DFT results

According to Tersoff (force field), SiGe [R3m] (-0.5% biaxial strain in the (0001) plane) has an energy relative to the unstrained cell of 0.667 meV/atom and a mean in-plane stress, positive in tension of -1.015 GPa.

According to PBE+D3(BJ), trigonal In3GaSe3S [P3m1, No. 156] (+0.75% (0001) biaxial strain) has a hole mass (harmonic mean over directions) of 0.131 m_e, an energy relative to the unstrained cell of 0.782 meV/atom and a mean in-plane stress, positive in tension of 0.627 GPa.

According to DFT-PBE, tetragonal ordered AlP0.2As0.8 [I-4, No. 82] (-1.5% (001) biaxial strain) has an energy relative to the unstrained cell of 3.748 meV/atom and a mean in-plane stress, positive in tension of -1.768 GPa.

At the PET-OMat-S (machine-learned potential) level, rhombohedral Hf6ZrC4N3 [R3m, No. 160] (remark: without LO-TO splitting) shows a top optical phonon of 679 cm-1.

At the DFT-PBE level, orthorhombic CoCu [Cmmm, No. 65] shows a density of states within about 0.2 eV of the Fermi level of 0.969 states/eV per atom, a mean Fermi velocity of 3.429 10⁵ m/s, a spin polarisation near the Fermi level of -66.19 % and a largest spin moment on one atom of 1.689 μB.

According to GW (G₀W₀@LDA), trigonal ordered AlP0.5As0.5 [P3m1, No. 156] has a theoretical smallest direct gap of 2.324 eV.

According to DFT-PBE, Hf2Co2Ga [P4/mbm] has a net moment of 0.0 μB/atom.

Experimentally, unstrained TiO2 (anatase, I41/amd) has a band gap of 3.2 eV. According to DFT-PBEsol, tetragonal TiO2 [P4_2/nmc, No. 137] (lattice parameters set to HfO2 values) has a theoretical band gap of 1.7 eV.